Computed values

[LDA] Sc5SiS4 [I4/m]: density of states N(E) averaged over approximately E_F ± 0.2 eV = 0.419 states/eV per atom
[PET-OMat-S (machine-learned potential)] CoB2SnO6 [R-3]: VRH shear modulus G = 72.74 GPa, VRH Young's modulus = 186.4 GPa, elastic constant C11 = 312.9 GPa, elastic constant C12 = 108.5 GPa, elastic constant C13 = 77.88 GPa, elastic constant C33 = 180.1 GPa
[PET-OMat-S (machine-learned potential)] Zr2CrHf2Mn [Cmcm]: formation energy per atom = 0.06 eV/atom
[HSE06] In5N2As3 [R3m]: calculated energy gap = 0.00 eV
[WC] Ti2TaRh [Ama2] (remark: doubtful: it includes the strain energy of another functional's geometry): formation energy per atom = -0.42 eV/atom
[PBEsol] ZrRu5Si4 [P4/mmm]: density of states N(E) averaged over approximately E_F ± 0.2 eV = 0.394 states/eV per atom
[HSE06] BaLaMn2S5 [P4/mmm]: max. atomic spin moment m_s = 4.167 Bohr magnetons
[MACE-MPA-0 (machine-learned potential)] dicalcium cuprate [Immm], at 20 GPa: volume per atom = 11.3 Å³ per atom; vs observed: Ca2CuO3 (Immm) at ambient pressure: volume 12.56 Å³/atom (diffraction)
[HSE06] Ti3SiO [Pm-3m]: calculated energy gap = 0.00 eV
[PET-OMat-S (machine-learned potential)] LaRuC2 [P41]: volume per atom = 15.2 Å³ per atom
[r2SCAN] PtPd2Cu9 [I4/mmm], I4/mmm ordering, 56% unlike pairs: density of states N(E) averaged over approximately E_F ± 0.4 eV = 0.356 states/eV per atom, ΔE relative to the P4/mmm configuration = -2.076 meV atom⁻¹
[WC] K2LiSb [Cmcm]: volume per atom = 35.0 Å³ per atom
[GAM] MgHfPb2O6 [F-43m]: volume per atom = 14.7 Å³ per atom
[r2SCAN] NaCl-type neptunium monoselenide: calculated energy gap = 0.00 eV
[HSE06+D3(BJ)] P [Pm-3m], at 2.5 GPa: density of states N(E) averaged over approximately E_F ± 0.2 eV = 0.243 states/eV per atom, average v_F = 18.94 10⁵ m/s
[r2SCAN+D3(BJ)] VTi2S2Se4 [P3m1], fixed TaTi2S2Se4 cell: average nearest-neighbor distance ⟨d_NN⟩ = 2.511 Å, mean distance between the vanadium site and the 6 closest atoms = 2.433 Å
[r2SCAN] BaZnCd6 [P4/mmm]: volume per atom = 25.7 Å³ per atom
[vdW-DF-C09] LiTaO2 [P63/mmc]: volume per atom = 9.5 Å³ per atom
[r2SCAN] In5Au2SnSb [Imm2]: volume per atom = 26.5 Å³ per atom
[optB86b-vdW] C5H9NSe3S [P1]: calculated energy gap = 1.68 eV
[PBEsol] Fe6InSb [P4/mmm], (001) plane strained biaxially by +2.4%: total magnetic moment per atom = 1.68 μ_B/atom
[LDA] Hf3AlP [Cmcm] (remark: doubtful: it includes the strain energy of another functional's geometry): formation energy per atom = -0.65 eV/atom
[HSE06] Ni3Ti-type HfPd3: density of states N(E) averaged over approximately E_F ± 0.4 eV = 0.124 states/eV per atom
[HSE06+D3] Ga5Al3Te3Se5 [P3m1], at 1 GPa: volumetric strain = -4.611 %